{"compound": "L12 HfAl3(1 1 1)", "system": "21.1 Å thin film", "method": "DFT-PBE", "remark": "doubtful: it includes the strain energy of another functional's geometry", "surface energy [J/m2]": 0.94}
{"compound": "O3 W1", "space_group": "P4/nmm, No. 129", "method": "DFT-PBEsol", "volume [Å³/atom]": 13.9, "lab value": "volume = 13.83 Å³/atom (diffraction)"}
{"compound": "ordered AlAs0.5P0.5", "space_group": "P-4m2, No. 115", "method": "DFT-PBEsol", "remark": "doubtful", "static dielectric constant": 11.0}
{"compound": "B20 MnSi", "space_group": "P213", "system": "(001) surface, 4.5 Å film", "method": "DFT-PBEsol", "density of states within about 0.2 eV of the Fermi level [states/eV per atom]": 0.644, "spin polarisation near the Fermi level [%]": -25.83, "largest spin moment on one atom [μB]": 2.740}
{"compound": "Fe1 Mn1 Ni1 Pd1(1 0 0)", "space_group": "Ama2, No. 40", "system": "4.3 Å thin film", "method": "DFT-PBE", "net magnetic moment [μB/atom]": 2.13}
{"compound": "Cd4SeS3", "space_group": "P-43m", "method": "WC", "remark": "doubtful: it includes the strain energy of another functional's geometry", "energy of mixing from CdS and CdSe in the F-43m structure [meV/atom]": 4.416}
{"compound": "Fe2 Ni1 Pt1(1 1 0)", "space_group": "Pmmm, No. 47", "system": "8.5 Å thin film", "method": "DFT-PBE", "density of states within about 0.2 eV of the Fermi level [states/eV per atom]": 0.827, "spin polarisation near the Fermi level [%]": -58.66, "largest spin moment on one atom [μB]": 2.931}
{"compound": "Bi3 Th5", "space_group": "P6_3/mcm, No. 193", "system": "La substituting for Th (La_Th) (8-fold site), 1 out of 20", "method": "DFT-r2SCAN", "lattice constant a [Å]": 9.567, "lattice constant c [Å]": 6.527, "mean distance from the doped site to its 8 nearest neighbours [Å]": 3.354, "change in volume per atom [%]": -0.077}
{"compound": "Al2 Ga1 In9 Se12", "space_group": "P31m, No. 157", "method": "PBE+D3(BJ)", "volume [Å³/atom]": 28.0}
{"compound": "GeSiO4", "space_group": "P21/c", "system": "(010) surface, 4.4 Å film", "method": "DFT-PBE", "surface energy [J/m2]": 0.80}
{"compound": "Ba1 Ce1 O3(0 0 1)", "space_group": "Pnma, No. 62", "system": "12.4 Å thin film", "method": "DFT-r2SCAN", "mean distance to the nearest neighbour [Å]": 2.288, "distance between the film's outermost nuclei [Å]": 11.11, "shortest distance between two atoms [Å]": 2.035}
{"compound": "I4 Zr1", "space_group": "P2/c, No. 13", "method": "PBE+D3(BJ)", "mean distance from Zr to its 6 nearest neighbours [Å]": 2.874}
{"compound": "MgZnO2", "space_group": "R3m", "system": "(11-20) surface, 8.2 Å film", "method": "DFT-PBE", "mean distance to the nearest neighbour [Å]": 1.937, "distance between the film's outermost nuclei [Å]": 6.535, "shortest distance between two atoms [Å]": 1.863}
{"compound": "HfTaC2", "space_group": "R-3m", "system": "neutral C vacancy, 28-atom cell, from the pure elements", "method": "DFT-PBE", "remark": "doubtful: it includes the strain energy of another functional's geometry", "formation energy [eV]": 1.11}
{"compound": "chalcopyrite ZnSnP2(1 1 0)", "space_group": "I-42d, No. 122", "system": "4.0 Å thin film", "method": "PBE0@PBE", "calculated band gap [eV]": 2.54, "lab value": "bulk ZnSnP2 (I-42d): band gap = 1.45 eV (298 K)"}
{"compound": "Cu6 Ir1 Rh1", "space_group": "P-6m2, No. 187", "system": "neutral Ir antisite on the Cu site (Ir_Cu) (site 1 of 2), periodic cell with 24 atoms", "method": "DFT-r2SCAN", "density of states within about 0.4 eV of the Fermi level [states/eV per atom]": 0.818}
{"compound": "Ga1 Mg6 Sb1", "space_group": "Pmm2, No. 25", "system": "neutral Mg antisite on the Sb site (Mg_Sb), periodic cell with 32 atoms", "method": "DFT-r2SCAN", "mean outward shift of the defect site's first shell of neighbours [Å]": -0.024, "largest shift of a host atom [Å]": 0.060}
{"compound": "Ge1 S1 Se1", "space_group": "P3m1, No. 156", "system": "ultrathin sheet, 2L", "method": "SCAN", "remark": "doubtful", "ionization energy [eV]": 5.68}
{"compound": "Ag1 Na3 O12 Sb2 Ta2", "space_group": "R3, No. 146", "method": "SevenNet-0 (machine-learned potential)", "formation energy [eV/atom]": -1.98}
{"compound": "F6 Ge1 K2", "space_group": "P-3m1, No. 164", "method": "DFT-PBEsol", "formation energy [eV/atom]": -2.78, "lab value": "formation enthalpy = -2603 kJ/mol (at 298 K, by solution calorimetry)"}
{"compound": "TiSi", "space_group": "Cmmm", "system": "(100) surface, 9.1 Å film", "method": "DFT-PBE", "remark": "doubtful: it includes the strain energy of another functional's geometry", "surface energy [J/m2]": 1.46}
{"compound": "WMoS2Se2", "space_group": "Cm", "method": "PBE+D3(BJ)", "volume [Å³/atom]": 18.6}
{"compound": "ordered NiGe0.5Si0.5(1 0 0)", "space_group": "Pmn2_1, No. 31", "system": "6.8 Å thin film", "method": "DFT-PBE", "density of states within about 0.2 eV of the Fermi level [states/eV per atom]": 0.456}
{"compound": "ordered AgBr0.75Cl0.25", "space_group": "Pm-3m, No. 221", "system": "Zn substituting for Ag (Zn_Ag) (next to 4 Br and 2 Cl), 1 out of 16", "method": "AM05", "remark": "doubtful: it includes the strain energy of another functional's geometry", "substitution energy [eV]": 0.40}